Computed values

## TlBiO₂ [Pmc2₁, no. 26]
r²SCAN+rVV10 results
mean atomic volume: 19.6 Å³ per atom

## SrPb2(PF6)F5 [P1]
r²SCAN+rVV10 results
mean atomic volume: 14.3 Å³ per atom

## YOCl [R-3m]
optB86b-vdW results
mean atomic volume: 19.1 Å³ per atom
lab value: YOCl (P4/nmm): volume 16.75 Å³/atom (diffraction)

## KCuThS3 [Cmcm]
DFT (r2SCAN) results
mean atomic volume: 25.1 Å³ per atom

## Hf₅Ir₃B [P6₃/mcm, no. 193]
DFT (r2SCAN) results
mean atomic volume: 17.3 Å³ per atom

## Th₂NbVS₆ [P2₁/c, no. 14]
DFT (r2SCAN) results
mean atomic volume: 20.9 Å³ per atom

## Na2TcO2 [C2/m]
DFT (r2SCAN) results
mean atomic volume: 13.5 Å³ per atom

## Y₂Ir₃Si₅ [Cmc2₁, no. 36]
DFT (r2SCAN) results
mean atomic volume: 16.4 Å³ per atom

## MnFeO₃ [Cc, no. 9]
r²SCAN+U results
mean atomic volume: 10.2 Å³ per atom

## Sc₆NiSi₃ [P2₁/m, no. 11]
DFT (PBE) results
mean atomic volume: 19.9 Å³ per atom

## MnSe [R3m, no. 160]
DFT (PBE) results
mean atomic volume: 20.2 Å³ per atom
lab value: MnSe (P63mc): volume 24.70 Å³/atom (diffraction)

## LiCuNi₂O₄ [P1̄, no. 2]
DFT (r2SCAN) results
mean atomic volume: 8.9 Å³ per atom

## HfAuAl [P4₁22, no. 91]
DFT (r2SCAN) results
mean atomic volume: 17.6 Å³ per atom

## Ba₂Cr₂N₅ [R3̄m, no. 166]
DFT (r2SCAN) results
mean atomic volume: 16.1 Å³ per atom

## Ce3Sc4CuZn2 [P4/mmm]
DFT (PBE) results
mean atomic volume: 21.5 Å³ per atom

## Ge3As4Te2 [P-3m1]
r²SCAN+rVV10 results
mean atomic volume: 25.6 Å³ per atom

## Ba₃CuO₂F₄ [P2₁/m, no. 11]
r²SCAN+rVV10 results
mean atomic volume: 19.0 Å³ per atom

## TaTl₈S [P3̄m1, no. 164]
r²SCAN+rVV10 results
mean atomic volume: 26.7 Å³ per atom

## TmTaIr₆ [P4/mmm, no. 123]
DFT (r2SCAN) results
mean atomic volume: 15.4 Å³ per atom

## Re₂Ga [I4/mmm, no. 139]
DFT (PBE) results
mean atomic volume: 14.6 Å³ per atom

## Ba₄CaPtCd₂ [Fmmm, no. 69]
DFT (r2SCAN) results
mean atomic volume: 40.1 Å³ per atom

## BaTa₂O₆ [Cmcm, no. 63]
DFT (r2SCAN) results
mean atomic volume: 14.7 Å³ per atom

## TlIn₃Te₆ [Cm, no. 8]
DFT (r2SCAN) results
mean atomic volume: 42.9 Å³ per atom

## YTiS3 [Cmcm]
DFT (r2SCAN) results
mean atomic volume: 19.4 Å³ per atom